Simulation summary

Crystal & Symmetry & System & Method & Result & experiment \\
\hline
TiTaGe2 & R-3m & - & WC & density of states within about 0.2 eV of the Fermi level 0.593 states/eV per atom; mean Fermi velocity 4.067 10⁵ m/s & - \\
hafnium diphosphide & P6/mmm & - & MS2 & density of states within about 0.2 eV of the Fermi level 0.591 states/eV per atom; mean Fermi velocity 7.499 10⁵ m/s & - \\
WMoB & P3m1 & in the unit cell of WMoC & GGA-PBEsol & density of states within about 0.2 eV of the Fermi level 0.385 states/eV per atom; mean Fermi velocity 5.945 10⁵ m/s; Drude plasma energy (mean over directions) 5.607 eV; Drude plasma energy (in the basal plane) 5.073 eV; Drude plasma energy (along c) 6.546 eV; resistivity times mean free path, ρλ (mean over directions) 10.02 10⁻¹⁶ Ω m² & - \\
HfWNbC3 & P3m1 & - & r²SCAN & density of states within about 0.2 eV of the Fermi level 0.338 states/eV per atom & - \\
HfNbC2 & P4/mmm & in the unit cell of TaNbC2 & GGA-PBEsol & density of states within about 0.2 eV of the Fermi level 0.284 states/eV per atom; mean Fermi velocity 7.282 10⁵ m/s & - \\
HfZr2CN2 & P3m1 & - & GGA-PBE & density of states within about 0.2 eV of the Fermi level 0.291 states/eV per atom & - \\
NbCu & I4_1/amd & - & GGA-PBE & density of states within about 0.2 eV of the Fermi level 1.105 states/eV per atom; mean Fermi velocity 2.842 10⁵ m/s & - \\
D022 TaGa3 & - & under biaxial strain of +2.4% in the (001) plane, other dimensions fixed & r²SCAN & density of states within about 0.2 eV of the Fermi level 0.187 states/eV per atom; Drude plasma energy (mean over directions) 2.475 eV; Drude plasma energy (in the basal plane) 2.552 eV; Drude plasma energy (along c) 2.316 eV; resistivity times mean free path, ρλ (mean over directions) 42.45 10⁻¹⁶ Ω m²; resistivity times mean free path, ρλ (in the basal plane) 44.64 10⁻¹⁶ Ω m² & - \\
hexagonal magnesium diboride & - & uniaxially strained by +1.6% along [0001] & GGA-PBEsol & density of states within about 0.2 eV of the Fermi level 0.234 states/eV per atom; mean Fermi velocity 8.394 10⁵ m/s; Drude plasma energy (mean over directions) 7.064 eV; Drude plasma energy (in the basal plane) 7.300 eV; Drude plasma energy (along c) 6.566 eV; resistivity times mean free path, ρλ (mean over directions) 9.032 10⁻¹⁶ Ω m² & MgB2 (P6/mmm): plasma energy 6.3 eV (roughly, along c, from the spectral weight below 1.7 eV, at room temperature, by ellipsometry and reflectivity, on a single crystal); unstrained MgB2 (P6/mmm): plasma energy 6.3 eV (in the basal plane, 295 K, ellipsometry and reflectivity) \\
ZrW3Al2C2 & P3m1 & - & r²SCAN & density of states within about 0.2 eV of the Fermi level 0.354 states/eV per atom; shear modulus (Hill average) 121.0 GPa; Young's modulus (Hill average) 302.0 GPa; elastic constant C11 333.7 GPa; elastic constant C12 100.5 GPa; elastic constant C13 149.6 GPa & - \\
B2 cobalt aluminide & - & uniaxially strained by +1% along [001] & optB86b-vdW & density of states within about 0.2 eV of the Fermi level 0.423 states/eV per atom; Drude plasma energy (mean over directions) 4.024 eV; Drude plasma energy (in the basal plane) 3.975 eV; Drude plasma energy (along c) 4.120 eV; resistivity times mean free path, ρλ (mean over directions) 16.80 10⁻¹⁶ Ω m²; resistivity times mean free path, ρλ (in the basal plane) 17.75 10⁻¹⁶ Ω m² & - \\
titanium nitride & - & - & r²SCAN & density of states within about 0.2 eV of the Fermi level 0.407 states/eV per atom; mean Fermi velocity 7.313 10⁵ m/s; Drude plasma energy (mean over directions) 7.861 eV; resistivity times mean free path, ρλ (mean over directions) 6.006 10⁻¹⁶ Ω m² & plasma energy 7 eV \\
A15 Nb3Si & - & - & SCAN & density of states within about 0.2 eV of the Fermi level 1.175 states/eV per atom & - \\
WSiC2 & R3m & - & GGA-PBE & density of states within about 0.2 eV of the Fermi level 0.387 states/eV per atom; mean Fermi velocity 3.446 10⁵ m/s & - \\
AlB2-type scandium diboride & P6/mmm & [11-20]–[0001] shear strain: +4.5% & r²SCAN & density of states within about 0.2 eV of the Fermi level 0.281 states/eV per atom; mean Fermi velocity 6.286 10⁵ m/s; Drude plasma energy (mean over directions) 5.567 eV; resistivity times mean free path, ρλ (mean over directions) 10.62 10⁻¹⁶ Ω m²; energy relative to the unstrained cell 12.04 meV/atom; shear stress 8.539 GPa & - \\
beta-tin Si & I41/amd & - & GGA-PBEsol & density of states within about 0.2 eV of the Fermi level 0.352 states/eV per atom; mean Fermi velocity 12.84 10⁵ m/s; Drude plasma energy (mean over directions) 10.71 eV; Drude plasma energy (in the basal plane) 10.60 eV; Drude plasma energy (along c) 10.93 eV; resistivity times mean free path, ρλ (mean over directions) 6.092 10⁻¹⁶ Ω m² & - \\